Task: estimate the WC result for Ba<sub>3</sub>Cu<sub>2</sub>As<sub>4</sub> in C2/m, No. 12.
Answer: density of electronic states g(E) within roughly 0.2 eV on either side of the Fermi level 0.566 states/eV per atom

Q: What does DFT (LDA) give for In<sub>3</sub>Ge in Fm-3m, No. 225 (remark: doubtful: the k-mesh, or the interpolation on it, may be too coarse)?
A: The density of electronic states g(E) within roughly 0.2 eV on either side of the Fermi level is 0.378 states/eV per atom and the Fermi velocity averaged over the Fermi surface is 12.17 10⁵ m/s.

Task: estimate the DFT (PBE) result for ZnPt<sub>2</sub>In<sub>3</sub> in R3m, No. 160.
Answer: density of electronic states g(E) within roughly 0.2 eV on either side of the Fermi level 0.430 states/eV per atom

Q: What does DFT (PBEsol) give for MnFePd6 in P4/mmm?
A: The density of electronic states g(E) within roughly 0.2 eV on either side of the Fermi level is 0.710 states/eV per atom, the DOS spin polarization near E<sub>F</sub> is -16.77 % and the highest spin magnetic moment among all atomic sites is 3.800 μB.

Task: estimate the DFT (r2SCAN) result for TaW<sub>5</sub> in Cmmm, No. 65 (at 3 GPa).
Answer: density of electronic states g(E) within roughly 0.2 eV on either side of the Fermi level 0.373 states/eV per atom

Task: estimate the DFT (r2SCAN) result for ordered Ti<sub>0.5</sub>Hf<sub>0.5</sub>Se<sub>2</sub> in P-6m2, No. 187 (at the lattice parameters of TiReSe<sub>4</sub>).
Answer: density of electronic states g(E) within roughly 0.2 eV on either side of the Fermi level 0.166 states/eV per atom

Q: What does LDA+SOC give for CuIn in R-3m, No. 166 (at the lattice parameters of AuIn)?
A: The density of electronic states g(E) within roughly 0.2 eV on either side of the Fermi level is 0.426 states/eV per atom.

Q: What does DFT (PBE) give for NbHfPb2O6 in P4/mmm, No. 123?
A: The density of electronic states g(E) within roughly 0.2 eV on either side of the Fermi level is 0.430 states/eV per atom.

In the lab, FePd (CuAuI type, P4/mmm) shows an ordered moment of 2.85 μB (for Fe).
Task: estimate the DFT (PBE) result for iron palladium in R-3m, No. 166.
Answer: density of electronic states g(E) within roughly 0.2 eV on either side of the Fermi level 0.932 states/eV per atom, DOS spin polarization near E<sub>F</sub> -68.51 % and highest spin magnetic moment among all atomic sites 2.920 μB

Task: estimate the DFT (PBE) result for HfZn2 in Fd-3m (on the lattice of HfW2).
Answer: density of electronic states g(E) within roughly 0.2 eV on either side of the Fermi level 1.190 states/eV per atom

Task: estimate the DFT (LDA) result for WC-type molybdenum mononitride.
Answer: density of electronic states g(E) within roughly 0.2 eV on either side of the Fermi level 0.543 states/eV per atom

Q: What does DFT (r2SCAN) give for TiNbCu<sub>2</sub> in Pmm2, No. 25 (at 2 GPa)?
A: The density of electronic states g(E) within roughly 0.2 eV on either side of the Fermi level is 0.671 states/eV per atom and the Fermi velocity averaged over the Fermi surface is 3.998 10⁵ m/s.

Q: What does DFT (r2SCAN) give for IrCo3GeSi3 in Pm (on the lattice of IrPt3GeSi3)?
A: The density of electronic states g(E) within roughly 0.2 eV on either side of the Fermi level is 0.699 states/eV per atom.

Task: estimate the DFT (PBEsol) result for CdSn<sub>2</sub>Se<sub>2</sub>Te in Imm2, No. 44 (remark: doubtful).
Answer: density of electronic states g(E) within roughly 0.2 eV on either side of the Fermi level 0.105 states/eV per atom

Task: estimate the DFT (PBEsol) result for ordered NiSn<sub>0.75</sub>Si<sub>0.25</sub> in Pm, No. 6.
Answer: density of electronic states g(E) within roughly 0.2 eV on either side of the Fermi level 0.291 states/eV per atom

Task: estimate the DFT (PBE) result for CrNbS<sub>4</sub> in P-6m2, No. 187 (+2.4% isotropic strain within the (0001) plane) (remark: doubtful).
Answer: density of electronic states g(E) within roughly 0.2 eV on either side of the Fermi level 0.612 states/eV per atom

Q: What does MS2 give for ordered Nb<sub>0.5</sub>Ta<sub>0.5</sub>W in P2/m, No. 10?
A: The density of electronic states g(E) within roughly 0.2 eV on either side of the Fermi level is 0.713 states/eV per atom and the Fermi velocity averaged over the Fermi surface is 5.632 10⁵ m/s.

Task: estimate the LDA (VWN) result for a 2D slab of aluminum antimonide.
Answer: density of electronic states g(E) within roughly 0.2 eV on either side of the Fermi level 0.474 states/eV per atom

Q: What does PW91 give for Sr<sub>2</sub>In<sub>2</sub>AlPb in P3m1, No. 156?
A: The density of electronic states g(E) within roughly 0.2 eV on either side of the Fermi level is 0.551 states/eV per atom.

Q: What does LDA+SOC give for AgZn in P4/mmm, No. 123 (applied [110]–[001] shear of +4.5%)?
A: The density of electronic states g(E) within roughly 0.2 eV on either side of the Fermi level is 0.243 states/eV per atom and the Fermi velocity averaged over the Fermi surface is 14.32 10⁵ m/s.

Task: estimate the DFT (r2SCAN) result for VSiC<sub>2</sub> in P6<sub>3</sub>mc, No. 186.
Answer: density of electronic states g(E) within roughly 0.2 eV on either side of the Fermi level 0.454 states/eV per atom

Task: estimate the DFT (LDA) result for InSn<sub>5</sub> in F222, No. 22 ((001) biaxial strain, ε<sub>∥</sub> = +2%, ε<sub>⊥</sub> = 0).
Answer: density of electronic states g(E) within roughly 0.2 eV on either side of the Fermi level 0.535 states/eV per atom

When unstrained FeP (MnP-type orthorhombic, helimagnetic, Pnma) is measured, the ordered moment is 0.37 μB (for Fe, neutron diffraction).
Task: estimate the DFT (LDA) result for MnP-type FeP in Pnma (+2% biaxial strain in the (001) plane) (remark: not the ground state).
Answer: density of electronic states g(E) within roughly 0.2 eV on either side of the Fermi level 0.560 states/eV per atom, DOS spin polarization near E<sub>F</sub> -53.48 % and highest spin magnetic moment among all atomic sites 0.461 μB

Q: What does WC give for nickel germanide in F-43m, No. 216?
A: The density of electronic states g(E) within roughly 0.2 eV on either side of the Fermi level is 0.523 states/eV per atom and the Fermi velocity averaged over the Fermi surface is 7.869 10⁵ m/s.

Q: What does DFT (PBE) give for Nb<sub>3</sub>Mo<sub>3</sub>CuAl in R3, No. 146 (applied [11-20]–[0001] shear of +2.4%)?
A: The density of electronic states g(E) within roughly 0.2 eV on either side of the Fermi level is 1.014 states/eV per atom, the E<sub>strained</sub> − E<sub>unstrained</sub> is 2.825 meV atom⁻¹ and the τ is 2.345 GPa.

Q: What does DFT (PBEsol) give for ordered Mo<sub>0.5</sub>W<sub>0.5</sub>Co<sub>3</sub> in P-6m2, No. 187?
A: The density of electronic states g(E) within roughly 0.2 eV on either side of the Fermi level is 0.751 states/eV per atom, the DOS spin polarization near E<sub>F</sub> is -8.93 % and the highest spin magnetic moment among all atomic sites is 0.329 μB.

Task: estimate the DFT (PBE) result for WVS4 in P-6m2, #187 (-2% (0001) biaxial strain).
Answer: density of electronic states g(E) within roughly 0.2 eV on either side of the Fermi level 0.310 states/eV per atom, DOS spin polarization near E<sub>F</sub> -25.38 % and highest spin magnetic moment among all atomic sites 0.794 μB

Task: estimate the DFT (PBE) result for PtSi2C2Sn in Imm2 (-1% uniaxial strain along [100]) (remark: doubtful).
Answer: density of electronic states g(E) within roughly 0.2 eV on either side of the Fermi level 0.144 states/eV per atom

Measurements on Co4N (Pm-3m) find an ordered moment of 1.43 μB (film, for Co, 300 K, XMCD).
Q: What does DFT (PBEsol) give for tetracobalt nitride in Pm-3m, No. 221 (applied [001]–[110] shear of +2.25%)?
A: The density of electronic states g(E) within roughly 0.2 eV on either side of the Fermi level is 1.372 states/eV per atom, the DOS spin polarization near E<sub>F</sub> is -80.65 % and the highest spin magnetic moment among all atomic sites is 1.926 μB.

Task: estimate the DFT (LDA) result for VSn2S3Se3 in P3m1.
Answer: density of electronic states g(E) within roughly 0.2 eV on either side of the Fermi level 0.271 states/eV per atom, DOS spin polarization near E<sub>F</sub> 61.47 % and highest spin magnetic moment among all atomic sites 1.097 μB

Task: estimate the PBE+D3(BJ) result for IrPtS<sub>2</sub>Te<sub>2</sub> in Cm, No. 8 (-0.75% isotropic strain within the (001) plane).
Answer: density of electronic states g(E) within roughly 0.2 eV on either side of the Fermi level 0.280 states/eV per atom, E<sub>strained</sub> − E<sub>unstrained</sub> 0.893 meV atom⁻¹ and avg. in-plane stress (+ = tension) -0.958 GPa

Task: estimate the DFT (LDA) result for rocksalt indium monoselenide.
Answer: density of electronic states g(E) within roughly 0.2 eV on either side of the Fermi level 0.491 states/eV per atom and Fermi velocity averaged over the Fermi surface 8.638 10⁵ m/s